MgLi2SiSe4 [I-42m] by HSEsol → theoretical smallest direct gap 3.387 eV, median optical transition energy 7.352 eV
monoclinic CCl3F3Si [No. 12] by B3PW91 → theoretical smallest direct gap 8.169 eV
Cu2CdGeSe3Te [Cm] by HSE06 → theoretical smallest direct gap 0.775 eV
tetragonal CdZnK6H10 [No. 121], +1% equibiaxial strain in (001) by r2SCAN → theoretical smallest direct gap 4.107 eV
monoclinic C2H8ZnN2O4Te2 [No. 14], at a pressure of 8 GPa by HLE16 → theoretical smallest direct gap 2.302 eV
orthorhombic SnHf2GeO8 [No. 65] by PBEsol → theoretical smallest direct gap 1.935 eV
GaB2As3 [P63mc], -0.5% biaxial strain in the (0001) plane by HSE06 → theoretical smallest direct gap 0.968 eV
rhombohedral NbLi7O6 [No. 146], +2% equibiaxial strain in (11-20) by r2SCAN → theoretical smallest direct gap 4.391 eV
ilmenite-type MgGeO3 [R-3], -1% uniaxial strain along [0001] by DD-r²SCANH → theoretical smallest direct gap 7.617 eV [lab value: unstrained MgGeO3 (Pbca): optical gap 5.68 eV (polycrystal, 295 K, diffuse reflectance)]
trigonal ZnCdSe2 [No. 156] by PBEsol → theoretical smallest direct gap 0.643 eV [lab value: ZnCdSe2 (alloy, F-43m): band gap 2.1 eV (experimental value quoted from Adachi's 2009 compilation)]
2H-tungsten(IV) selenide, shear strain of +1.12% between the [11-20] and [1-100] directions by TASK → theoretical smallest direct gap 1.700 eV [lab value: unstrained WSe2 (2H, P63/mmc): smallest direct gap 1.78 eV (single crystal, 117 K, A exciton series limit, n = 2 to 5, thickness above 200 nm, exciton absorption series)]
monoclinic HfAg2S2Se [No. 12], +2% [010] uniaxial strain by WC → theoretical smallest direct gap 1.158 eV
rhombohedral GeSb2S4 [No. 160], -1.6% equibiaxial strain in (0001) by LDA → theoretical smallest direct gap 0.218 eV
monoclinic AlIn2PAs2 [No. 6], -1% [001] uniaxial strain by r2SCAN → theoretical smallest direct gap 0.993 eV
CdAs2 [Pna21] by HSE06 → theoretical smallest direct gap 1.625 eV
cubic SnHfPb2O6 [No. 225] by LDA → theoretical smallest direct gap 2.518 eV
rhombohedral TiAl2SrO6 [No. 155], constrained to the SrAl2ZrO6 lattice by optB88-vdW → theoretical smallest direct gap 1.925 eV
triclinic C12H4Br4Se2S4 [No. 2] by rVV10 (remark: doubtful: the gap is so narrow that the bands may be crossed or inverted) → theoretical smallest direct gap 0.105 eV
hexagonal NaKRbAs [No. 186] by SOGGA (remark: doubtful: the gap is so narrow that the bands may be crossed or inverted) → theoretical smallest direct gap 0.131 eV
M'-lutetium orthotantalate [No. 13], +0.75% equibiaxial strain in (010) by PBEsol → theoretical smallest direct gap 4.275 eV
rutile MgF2 [P42/mnm] by PBEsol → theoretical smallest direct gap 6.915 eV [lab value: band gap 12.2 eV]
rhombohedral Bi2SbGaS6 [No. 160], at a pressure of 1.5 GPa by BEEF-vdW → theoretical smallest direct gap 0.675 eV
triclinic C6H8O4 [No. 1], at a pressure of 2 GPa by HSE06+D3 → theoretical smallest direct gap 4.783 eV
scheelite-type BaMoO4 [I41/a] by B3PW91 → theoretical smallest direct gap 6.009 eV [lab value: optical gap 4.5 eV (scheelite, powder, ball-milled 5 h at 500 rpm, crystallite size 24 nm, UV-Vis absorption)]
Pb3Zn4Te7 [Cm] by r2SCAN → theoretical smallest direct gap 1.197 eV
C5H6N2O5 [P-1], +2.4% biaxial strain in the (001) plane by LDA → theoretical smallest direct gap 2.648 eV
monoclinic Zn2Ba2PSbO [No. 8], constrained to the Ba2Zn2PAsO lattice by HSE06 → theoretical smallest direct gap 0.985 eV, hole effective mass (harmonic mean over directions) 0.266 m_e
orthorhombic C4H6I2N2Zn [No. 63], at a pressure of 8 GPa by MS1 → theoretical smallest direct gap 3.406 eV
monoclinic Zn2Ba4PNAs2 [No. 6], -1.5% equibiaxial strain in (001) by BLYP+D3(BJ) → theoretical smallest direct gap 0.612 eV
CsAgGeF6 [P312] by HSE06 → theoretical smallest direct gap 5.120 eV
monoclinic SnPt4Zr4GeSi2 [No. 6], +1.2% [001] uniaxial strain by evGW@r²SCAN → theoretical smallest direct gap 1.553 eV
RbAlP [C2/m], +0.8% uniaxial strain along [010] by optB88-vdW → theoretical smallest direct gap 1.164 eV